Calculated properties

According to DFT-PBEsol, Mg5Se4Te (#139) (remark: without LO-TO splitting) has a top optical phonon of 280 cm-1.

According to PET-MAD-S 1.6 (machine-learned potential), AgIn2BiSe2 (#119) (remark: without LO-TO splitting) has a top optical phonon of 192 cm-1.

At the DFT (r2SCAN) level, CsGeH (#11) (remark: without LO-TO splitting) shows a top optical phonon of 1769 cm-1.

At the MACE-MPA-0 (machine-learned potential) level, Nb4WCr3N4 (#38) (remark: without LO-TO splitting) shows a top optical phonon of 570 cm-1.

At the HISS level, TaRu4Al3 (P4/mmm) (remark: without LO-TO splitting) shows a top optical phonon of 371 cm-1.

According to N12, AuRhSe2 (#194) (remark: without LO-TO splitting) has a top optical phonon of 289 cm-1.

According to DFT-PBEsol, CuAgPtNiAl4 (#47) (remark: without LO-TO splitting) has a top optical phonon of 354 cm-1.

According to DFT-PBEsol, CaSbO3 (#148) (remark: without LO-TO splitting) has a top optical phonon of 610 cm-1.

At the PET-MAD-S 1.6 (machine-learned potential) level, Rb2TlAuH6 (Fm-3m) (remark: without LO-TO splitting) shows a top optical phonon of 1210 cm-1.

At the DFT-PBEsol level, HfTiNbPb (P4mm) (remark: without LO-TO splitting) shows a top optical phonon of 247 cm-1.

According to vdW-DF2, In4AlP3Bi2 (#119) (remark: without LO-TO splitting) has a top optical phonon of 273 cm-1.

According to SevenNet-l3i5 (machine-learned potential), BaSrCa2Sb2O (#107) (remark: without LO-TO splitting) has a top optical phonon of 265 cm-1.

At the DFT (r2SCAN) level, an atomically thin sheet of ZnCl2 (+1.5% in-plane biaxial strain) (remark: without LO-TO splitting) shows a top optical phonon of 269 cm-1.

According to DFT (LDA), beta-brass (CuZn) (Pm-3m) (+1.5% biaxial strain in the (111) plane) (remark: without LO-TO splitting) has a top optical phonon of 243 cm-1.

At the hybrid DFT (HSE06) level, La2GaTe (Cmcm) (remark: without LO-TO splitting) shows a top optical phonon of 159 cm-1.

According to MACE-MPA-0 (machine-learned potential), FeRh6Pd (Pmm2) (remark: not the ground state; without LO-TO splitting) has a top optical phonon of 225 cm-1.

According to HSE12, Zn7Cu (#69) (remark: without LO-TO splitting) has a top optical phonon of 200 cm-1.

At the PET-OMat-S (machine-learned potential) level, PdCo6Sn4 (#156) (remark: without LO-TO splitting) shows a top optical phonon of 274 cm-1.

At the DFT-PBEsol level, KCs3I4 (Cmmm) (remark: without LO-TO splitting) shows a top optical phonon of 90 cm-1.

According to MACE-MPA-0 (machine-learned potential), MnRhCu6 (Fmmm) (remark: without LO-TO splitting) has a top optical phonon of 231 cm-1.

According to rVV10, TaSn3SSe7 (#156) (remark: without LO-TO splitting) has a top optical phonon of 297 cm-1.

At the MACE-MPA-0 (machine-learned potential) level, ScMnPd2 (P4/mmm) (remark: without LO-TO splitting) shows a top optical phonon of 218 cm-1.

According to PET-OMat-S+D3(BJ) (machine-learned potential), C10H4Cl2N4Te4 (#14) (remark: doubtful: it relaxed to a cell whose proportions differ from the given one's by over 8%; without LO-TO splitting) has a top optical phonon of 3117 cm-1.

According to MACE-MPA-0 (machine-learned potential), post-aragonite SrCO3 (#59) (remark: without LO-TO splitting) has a top optical phonon of 1441 cm-1. As measured, SrCO3 (Pnma) has a highest zone-centre phonon of 1546 cm⁻¹ (298 K, Raman spectroscopy).

At the PET-OMAD-S (machine-learned potential) level, rorisite (CaFCl) (P4/nmm) (-1.2% biaxial strain in the (001) plane) (remark: without LO-TO splitting) shows a top optical phonon of 343 cm-1.

At the DFT-PBEsol level, Mn5Sn6 (#71) (remark: not the ground state; without LO-TO splitting) shows a top optical phonon of 205 cm-1.

At the hybrid DFT (HSE06) level, Ti5Rh3 (Im-3m) (remark: without LO-TO splitting) shows a top optical phonon of 275 cm-1.

At the DFT (r2SCAN) level, In2GaAlSb4 (#38) (remark: without LO-TO splitting) shows a top optical phonon of 305 cm-1.

According to PET-OMat-S (machine-learned potential), Ti2NbPt3 (#38) (remark: without LO-TO splitting) has a top optical phonon of 285 cm-1.

According to MACE-MPA-0 (machine-learned potential), CdSnCu2O4 (Pmm2) (remark: without LO-TO splitting) has a top optical phonon of 507 cm-1.

At the PET-OMat-S (machine-learned potential) level, ε-FeSi (#198) (P = 8 GPa) (remark: without LO-TO splitting) shows a top optical phonon of 492 cm-1. Experimentally, FeSi (cubic B20, P213) at ambient pressure has a highest zone-centre phonon of 454 cm⁻¹ (single crystal, 4 K, far-infrared reflectivity).

According to MACE-MPA-0 (machine-learned potential), La2Co2Si (R-3m) (remark: without LO-TO splitting) has a top optical phonon of 359 cm-1.